Computed values

AuSb (space group No. 194); DFT (PBEsol) (remark: doubtful: two programs disagree under PBEsol); resistivity from phonons at 300 K (in the basal plane) 13.25 μΩ cm; resistivity from phonons at 300 K (along c) 12.87 μΩ cm; electron-phonon coupling constant λ 0.665
PtTa4 (space group No. 87); r2SCAN meta-GGA; volume 17.4 Å³/atom
beta-Y2Si2O7 (space group C2/m), +2% biaxial strain in the (001) plane, other dimensions held; r2SCAN meta-GGA; static dielectric constant 9.3
Al4Cu2RuIr (space group No. 156); HISS+SOC; volume 14.3 Å³/atom
GaFe (space group No. 191); HISS (remark: doubtful); lowest optical phonon at the zone centre (negative if imaginary) 46.93 cm⁻¹
AgLiB2Te4 (space group No. 82); HSE06 hybrid DFT; calculated smallest direct gap 2.074 eV
MnP-type NiSi (space group Pnma); AM05; density of states within about 0.2 eV of the Fermi level 0.251 states/eV per atom
ZnO (space group F-43m), -2.4% uniaxial strain along [110], other dimensions held; DFT-LDA (remark: without LO-TO splitting); highest zone-center phonon 427 cm-1 [experiment: ZnO (P63mc): highest zone-centre phonon = 552 cm⁻¹ (the silent B1 mode, at 10 K, by inelastic neutron scattering, on a single crystal)]
Ga6P3As2Sb (space group No. 25); HSE06 hybrid DFT; calculated smallest direct gap 1.413 eV
Al2ScN3 (space group No. 119), uniaxial strain ε = -2.25% along [100]; GAM; energy relative to the unstrained cell 4.803 meV/atom; uniaxial stress, positive in tension -5.957 GPa
ZnCd2Te3 (space group No. 156); HSE06 hybrid DFT; calculated band gap 1.57 eV
CaSrRa2Br8 (space group No. 12); DFT (PBEsol); lowest optical phonon at the zone centre (negative if imaginary) 27.22 cm⁻¹; mean electronic relative permittivity 3.462; long-wavelength refractive index (mean over directions) 1.861